Within non-SCC DFTB (tight binding), 2H-SiC ((0001) plane strained biaxially by +0.75%) is found to have a softest optical mode frequency at q = 0 (negative if unstable) of 271.4 cm^-1.
Within GGA-PBEsol, tetragonal ScGaAl2N4 in P-42m, tetragonal (sheared by +0.75% between the [001] and [100] axes) is found to have a CBM effective mass of 0.31 m_0.
AuAlTeSe in P4/nmm (-1.5% biaxial strain in the (001) plane) was studied in LDA (VWN), where its density of states N(E) averaged over approximately E_F ± 0.2 eV equals 0.233 states/eV per atom.
hexagonal Ta4RuN5 in P-6m2, hexagonal was studied in GGA-PBEsol, where its atomic volume equals 10.6 Å^3/atom.
hexagonal V3Sb2Se3 in P-62m, hexagonal (ε_[0001] = +2.4%, uniaxial) was studied in GGA-PBEsol, where its unit-cell parameter a equals 7.134 Å, its c-axis lattice parameter equals 3.579 Å, its density equals 6.665 g/cm^3, its nearest-neighbor distance averaged over all atoms equals 2.552 Å, its minimum distance from Se to its nearest neighbors equals 2.456 Å and its longest Se–X distance (X = first-shell neighbor) equals 2.474 Å.
Within GGA-PBE, cubic Zr3FeAl2C in Fd-3m, cubic is found to have an atomic volume of 16.0 Å^3/atom.
arsenopyrite (FeAsS) ((100) plane strained biaxially by -1%) was studied in PET-MAD-S 1.6 (machine-learned potential), where its elastic strain energy equals 3.328 meV/atom and its ⟨σ_∥⟩ (tension positive) equals -3.884 GPa.
trigonal AlGa2N3 in P3m1, trigonal was studied in LDA, where its bulk modulus equals 205 GPa.
tetragonal Pb2ZrNbO6 in P4mm, tetragonal was studied in GGA-PBEsol (remark: doubtful: it includes the strain energy of another functional's geometry), where its total energy with respect to the Fm-3m structure equals -8.69 meV/atom.
When AlN (P63mc) is measured, the shear modulus is 130.8 GPa, the Young's modulus is 310 GPa (ceramic, 99.8% purity), the Poisson's ratio is 0.24 (ceramic) and the longitudinal speed of sound is 10500 m/s (ceramic). When AlN (wurtzite, P63mc) is measured, the transverse speed of sound is 6333 m/s. hexagonal AlN in P63/mmc, hexagonal (initial structure: NiAs type) was studied in PET-OMAD-S+D3(BJ) (machine-learned potential), where its Voigt–Reuss–Hill shear modulus equals 203.9 GPa, its Young's modulus (Voigt–Reuss–Hill average) equals 484.8 GPa, its E − E_ZB equals 184.8 meV/atom, its Hill-averaged Poisson ratio equals 0.189, its longitudinal acoustic velocity (polycrystalline average) equals 11.38 km s⁻¹ and its transverse elastic wave velocity in the polycrystal equals 7.051 km s⁻¹.
Zn3Al2Ge3N8 in Pm (-2.4% uniaxial strain along [100]) was studied in GGA-PBEsol, where its unit-cell parameter a equals 5.436 Å, its cell length b equals 3.207 Å, its c-axis lattice parameter equals 10.45 Å, its density equals 5.285 g/cm^3, its nearest-neighbor distance averaged over all atoms equals 1.851 Å and its minimum distance from Ge to its nearest neighbors equals 1.763 Å.
A nanosheet of Ga2SeS was studied in GGA-PBEsol, where its in-plane ⟨Y_2D⟩ equals 77.15 N/m.
Within PBE+D3(BJ), Ge3SiO8 in P2/m is found to have a CBM effective mass of 0.28 m_0.
Within GGA-PBEsol, trigonal HfMo3N4 in P-3m1, trigonal ((0001) plane strained biaxially by -4.5%) is found to have a density of states N(E) averaged over approximately E_F ± 0.2 eV of 0.338 states/eV per atom, an elastic strain energy of 92.91 meV/atom and a ⟨σ_∥⟩ (tension positive) of -35.07 GPa.
tetragonal InGa3P4 in P-4m2, tetragonal was studied in GGA-PBEsol, where its atomic volume equals 21.3 Å^3/atom.
Within GGA-PBEsol, rhombohedral RuCoSi2Sb2 in R3m, rhombohedral ((0001) plane strained biaxially by +0.5%) is found to have a unit-cell parameter a of 4.180 Å, a c-axis lattice parameter of 20.41 Å, a density of 7.412 g/cm^3, a nearest-neighbor distance averaged over all atoms of 2.523 Å, a minimum distance from Co to its nearest neighbors of 2.491 Å and a longest Co–X distance (X = first-shell neighbor) of 2.555 Å.
Within PET-OMAD-S (machine-learned potential), Al3Nb3N8 in R-3m is found to have a Voigt–Reuss–Hill shear modulus of 76.43 GPa, a Young's modulus (Voigt–Reuss–Hill average) of 205.1 GPa, a c11 of 335.6 GPa, a c12 of 220.4 GPa, a c13 of 91.54 GPa and a c33 of 461.9 GPa.
A nanosheet of Zr2SnPtSe8 (uniaxially strained by +1.6% along a shortest lattice vector, transverse dimensions unchanged) was studied in GGA-PBE, where its electron affinity (EA) equals 5.08 eV.
tetragonal PbTi2SnO6 in P4/mmm, tetragonal was studied in SCAN, where its hole conductivity effective mass (directional harmonic mean) equals 0.415 m_0.
tetragonal Al2PAs in P-4m2, tetragonal was studied in LDA, where its density equals 3.139 g/cm^3, its nearest-neighbor distance averaged over all atoms equals 2.382 Å, its unit-cell parameter a equals 3.911 Å, its c-axis lattice parameter equals 5.528 Å and its shortest interatomic distance involving Al equals 2.369 Å.
Within HSE06@PBE, a nanosheet of W2SeTe3 (uniaxial strain of +1.5% in the sheet plane, transverse to the shortest primitive vector) is found to have a calculated E_gap of 1.60 eV.
Experimentally, Ca3Mn2O7 (Cmc21) has a band gap of 1.29 eV (polycrystal, 295 K, diffuse reflectance). Within B3LYP, Ca3Mn2O7 in Cmcm is found to have a calculated E_gap of 2.07 eV.
Within r2SCAN+D3(BJ), rhombohedral YInO3 in R32, rhombohedral is found to have a heat of formation of -2.85 eV atom⁻¹.
Within WC, Si-III (under 3 GPa) is found to have a softest optical mode frequency at q = 0 (negative if unstable) of 143.9 cm^-1.
hexagonal RbPb2PBr2 in P-6m2, hexagonal ((0001) plane strained biaxially by -1%) was studied in PET-MAD-S 1.6 (machine-learned potential) (remark: without LO-TO splitting), where its highest-frequency Γ mode without LO–TO splitting equals 227 cm^-1.
monoclinic Cu4ClI3 in Cm, monoclinic (under 0.5 GPa) was studied in GGA-PBE, where its calculated E_gap equals 0.86 eV.
Within GGA-PBEsol, orthorhombic W5GeSi2 in Ima2, orthorhombic is found to have a unit-cell parameter a of 4.948 Å, a cell length b of 9.659 Å, a c-axis lattice parameter of 9.672 Å, a density of 15.06 g/cm^3, a nearest-neighbor distance averaged over all atoms of 2.515 Å and a minimum distance from W to its nearest neighbors of 2.474 Å.
trigonal Ga5AlP6 in P3m1, trigonal (ε_[1-100] = +1%, uniaxial) was studied in GGA-PBE, where its atomic volume equals 21.0 Å^3/atom.
triclinic Sr2Mn2Zn5F18 in P-1, triclinic was studied in PBE+U, where its heat of formation equals -3.02 eV atom⁻¹.
Within GGA-PBE, hexagonal CrNbS4 in P-6m2, hexagonal ((0001) plane strained biaxially by +1%) (remark: doubtful) is found to have a density of states N(E) averaged over approximately E_F ± 0.2 eV of 0.522 states/eV per atom.
rhombohedral TaSiC2 in R3m, rhombohedral was studied in GGA-PBE, where its unit-cell parameter a equals 3.210 Å, its c-axis lattice parameter equals 16.68 Å, its density equals 7.796 g/cm^3 and its nearest-neighbor distance averaged over all atoms equals 1.969 Å.
Within GGA-PBE, monoclinic Er4NiBiSb8 in C2/m, monoclinic is found to have a heat of formation of -0.59 eV atom⁻¹.